{"formula": "Ga₆P₅As", "sg": "No. 156", "case": "neutral vacant P site (VP) (site 3 of 5), 36-site supercell, all Δμ = 0 relative to the elemental phases", "xc": "MS2", "remark": "doubtful: it includes the strain energy of another functional's geometry", "formation energy [eV]": 3.47}
{"formula": "L10 NiFe(110) surface", "case": "t_film = 8.7 Å", "xc": "WC", "remark": "doubtful: it includes the strain energy of another functional's geometry", "surface energy [J/m2]": 2.75}
{"formula": "TiPdSi₂(001) surface", "sg": "No. 11", "case": "t_film = 13.7 Å", "xc": "PET-OMat-S (machine-learned potential)", "surface energy [J/m2]": 1.68}
{"formula": "ordered HfS₀.₅Se₀.₅Te", "sg": "No. 8", "xc": "LDA", "density of states within about 0.4 eV of the Fermi level [states/eV per atom]": 0.217}
{"formula": "In₂AlAs₃", "sg": "No. 119", "case": "Si substituting for Al (SiAl), on 1 of 5 sublattice sites", "xc": "PBE+D3", "remark": "doubtful: it includes the strain energy of another functional's geometry", "substitution energy [eV]": 1.73}
{"formula": "WMo2C3", "sg": "P-6m2", "case": "neutral N interstitial, 24-atom cell", "xc": "PBEsol", "density of states within about 0.4 eV of the Fermi level [states/eV per atom]": 0.187}
{"formula": "Sn3ZnO4", "sg": "Pm-3m", "xc": "PBEsol", "density [g/cm³]": 6.875, "mean distance to the nearest neighbour [Å]": 2.447, "lattice constant a [Å]": 4.895, "mean distance from Sn to its 6 nearest neighbours [Å]": 2.447}
{"formula": "ordered In₀.₄Ga₀.₄Al₀.₂P", "sg": "No. 160", "xc": "PBEsol", "lattice constant a [Å]": 3.971, "lattice constant c [Å]": 48.84, "density [g/cm³]": 4.115, "mean distance to the nearest neighbour [Å]": 2.392, "shortest distance between two atoms [Å]": 2.346}
{"formula": "ordered PbS₀.₅Se₀.₅(100) surface", "sg": "No. 129", "case": "t_film = 6.4 Å", "xc": "PBEsol", "surface energy [J/m2]": 0.51}
{"formula": "Fe₂O₃", "sg": "No. 167", "xc": "SevenNet-0 (machine-learned potential)", "volume [Å³/atom]": 10.7, "experimental value": "Fe2O3 (C2/c): volume 10.07 Å³/atom (293 K, diffraction)"}
{"formula": "Pb₃Se₂Te(001) surface", "sg": "No. 71", "case": "t_film = 19.8 Å", "xc": "PET-OMat-S (machine-learned potential)", "surface energy [J/m2]": 0.35}
{"formula": "ThCr2Si2-type BaRh₂As₂", "xc": "r²SCAN+rVV10", "remark": "doubtful: it includes the strain energy of another functional's geometry", "formation energy [eV/atom]": -0.94}